r2SCAN predicts that rock-salt scandium arsenide in Fm-3m, No. 225 has a V/N of 20.6 A^3/atom. As measured, ScAs (Fm-3m) has a volume of 20.39 Å³/atom (diffraction).
PBE gives Na2H2OS in Pm, No. 6 a V/N of 15.2 A^3/atom.